DFT results

Ta5NbN6 [Imm2] was studied in DFT-LDA (remark: doubtful: it includes the strain energy of another functional's geometry), where its E_form equals -1.57 eV per atom.
Within optB86b-vdW, Zr2Co [I4/mcm] (remark: doubtful: it includes the strain energy of another functional's geometry) is found to have an E_form of -0.29 eV per atom. Measurements on Zr2Co (I4/mcm) find a formation enthalpy of -79.19 kJ/mol, or -0.2736 eV/atom (298 K, direct synthesis calorimetry).
orthorhombic H2I3 [Fdd2, #43] was studied in r2SCAN+D3(BJ), where its E_form equals -0.12 eV per atom.
Within GGA-PBEsol, triclinic Zn2Pb2BiAsSb2 [P1, #1] is found to have an E_form of 0.10 eV per atom.